{"compound": "antiperovskite Ca₃NBi", "method": "DFT-PBEsol", "V/N [Å³/atom]": 22.8, "lab value": "volume = 23.36 Å³/atom (diffraction)"}
{"compound": "rock-salt NbC", "space_group": "Fm-3m", "method": "DFT-r2SCAN", "V/N [Å³/atom]": 11.3, "lab value": "volume = 11.16 Å³/atom (diffraction)"}